At the PBE level, Pb2HfTiO6 (space group Amm2) shows a lowest optical phonon at the zone centre (negative if imaginary) of -36.44 cm⁻¹, a mean electronic relative permittivity of 6.322 and a long-wavelength refractive index (mean over directions) of 2.514.
According to PBEsol, CsHClF (space group #46) has a volume of 24.0 Å³ per atom.
At the PBE level, BaCaHf2O6 (space group #123) shows a formation energy of -3.30 eV per atom.
At the PBEsol level, HfSn3S8 (space group R-3m) (+1.5% biaxial strain in the (0001) plane, other dimensions held) shows an electron effective mass of 0.45 electron masses.
According to PET-OMAD-S (machine-learned potential), NaPt2S3 (space group #166) has a bulk modulus of 36 GPa.
At the HSE06@PBE level, In2AlP3 (space group #156) shows a calculated smallest direct gap of 1.974 eV.
At the PBE+D4 level, GaAlAsSb (space group R3m) (+2.4% biaxial strain in the (0001) plane) (remark: doubtful: so small a gap may close between the k-points) shows a calculated band gap of 0.03 eV.
At the PBEsol level, HfZrN2F2 (space group #115) (+3% [110] uniaxial strain, lateral dimensions fixed) shows a mean distance to the nearest neighbour of 2.235 Å, a shortest distance from N to its first shell of neighbours of 2.242 Å and a longest distance from N to its first shell of neighbours of 2.244 Å.
According to PBE+U, Ag2CoMn3O8 (space group #160) has a volume of 11.8 Å³ per atom.
At the PET-MAD-S 1.6+D3(BJ) (machine-learned potential) level, cubic Si3N4 shows an energy relative to the I-43d structure of 46.92 meV/atom.
According to vdW-DF-cx, spinel CdIn2O4 (space group Fd-3m) has a calculated band gap of 0.90 eV.
At the PBE0@PBE level, Sn3GeO4 (space group #12) (external pressure of 6 GPa) shows a calculated smallest direct gap of 3.076 eV.
At the PET-OMat-S (machine-learned potential) level, In2PI (space group #166) (external pressure of 4.5 GPa) shows a volume of 25.7 Å³ per atom.
According to PBEsol, Ba2SnTiO6 (space group #38) has a lattice constant a of 8.036 Å, a lattice constant b of 5.768 Å, a lattice constant c of 5.792 Å, a density of 6.645 g/cm³ and a mean distance to the nearest neighbour of 2.118 Å.
At the r2SCAN level, Cd2SSe (space group P3m1) shows a volume of 27.2 Å³ per atom.
According to PBE, ZrMoN2 (space group #164) has a density of states within about 0.2 eV of the Fermi level of 0.325 states/eV per atom and a mean Fermi velocity of 3.483 10⁵ m/s.
According to GFN1-xTB (tight binding), 4H-Ge has a volume of 24.4 Å³ per atom. When Ge (Fd-3m) is measured, the volume is 22.64 Å³/atom (298 K, diffraction).
At the PBE level, Ga5ScN6 (space group #156) shows a lowest optical phonon at the zone centre (negative if imaginary) of 60.32 cm⁻¹, a mean electronic relative permittivity of 6.242 and a long-wavelength refractive index (mean over directions) of 2.498.
According to PBEsol, CsCl-type CaHg (space group #221) has an elastic constant C44 of 31.76 GPa, a Poisson's ratio (Hill average) of 0.267, a longitudinal speed of sound in a polycrystal of 3.078 km/s, a transverse speed of sound in a polycrystal of 1.735 km/s and an elastic Debye temperature of 194.1 K.
According to PBE, chalcopyrite CuGaTe2 (space group #122) has a lattice constant a of 6.093 Å, a lattice constant c of 12.16 Å, a density of 5.715 g/cm³, a mean distance to the nearest neighbour of 2.615 Å, a shortest distance from Cu to its first shell of neighbours of 2.592 Å and a longest distance from Cu to its first shell of neighbours of 2.592 Å. Experiment gives it a = 6.013, c = 11.92 Å (chalcopyrite) and a density of 5.99 g/cm³ (chalcopyrite).
At the PBEsol level, Ba2PbHfO6 (space group #225) (keeping the Ba2PbTiO6 lattice) shows a mean distance to the nearest neighbour of 2.203 Å and a mean distance from the Hf site to its 6 nearest neighbours of 2.015 Å.
According to HSE06@PBE, Y2O2Se (space group #139) has a calculated band gap of 3.18 eV.
According to PET-MAD-S 1.6 (machine-learned potential), B3P2Sb (space group #44) has a volume of 13.5 Å³ per atom.
At the HSE06@PBE level, Ba3SrNb2O9 (space group #164) ([1-100], [11-20] shear strain component = +2.25%) shows a calculated smallest direct gap of 4.880 eV.